Simulation summary

1. Pd2Ge in P31m, Pb substituting for Ge (site 1 of 2), 1 in 9: r²SCAN cell parameter a 6.817 angstrom, cell parameter along the c axis 3.462 angstrom, mean dopant–neighbour distance over the 9 closest atoms 2.701 angstrom, lattice volume change on a per-atom basis 2.982 %
2. Pt₂SnSi₂ in P6₃/mmc, tin-site aluminum (Al(Sn)), substitution level 1/8: r²SCAN cell parameter a 4.043 angstrom, cell parameter along the c axis 12.33 angstrom, mean dopant–neighbour distance over the 6 closest atoms 2.715 angstrom, lattice volume change on a per-atom basis -0.944 %
3. NaCrSe₂ in R3m, selenium-site sulfur (S(Se)) (site 2 of 2), substitution level 1/14: r²SCAN cell parameter a 3.731 angstrom, cell parameter along the c axis 20.68 angstrom, mean dopant–neighbour distance over the 3 closest atoms 2.463 angstrom, lattice volume change on a per-atom basis -0.980 %
4. Ba₂LaTaO₆ in R3̄, barium-site hafnium (Hf(Ba)), substitution level 1/8: r²SCAN cell parameter a 6.140 angstrom, cell parameter along the c axis 14.54 angstrom, mean dopant–neighbour distance over the 3 closest atoms 2.183 angstrom, lattice volume change on a per-atom basis -2.275 %
5. orthorhombic perovskite BTO: PBEsol cell parameter a 3.950 angstrom, lattice parameter b 5.657 angstrom, cell parameter along the c axis 5.677 angstrom; vs lab value: a = 3.99, b = 5.669, c = 5.682 Å (diffraction, on the paper's own axes)
6. HfWCr₄ in F4̄3m, chromium-site titanium (Ti(Cr)), substitution level 1/16: r²SCAN cell parameter a 6.936 angstrom, mean dopant–neighbour distance over the 6 closest atoms 2.516 angstrom, lattice volume change on a per-atom basis 1.389 %
7. Pd₂AuZn, (110)-oriented slab, ~9 Å thick: PBEsol cell parameter a 4.388 angstrom, lattice parameter b 6.206 angstrom, average nearest-neighbor distance 2.640 angstrom, z_max − z_min of the atomic positions 7.047 angstrom
8. ZrSnPtS6 in P3m1: r2SCAN+D3(BJ) cell parameter a 3.620 angstrom, cell parameter along the c axis 16.95 angstrom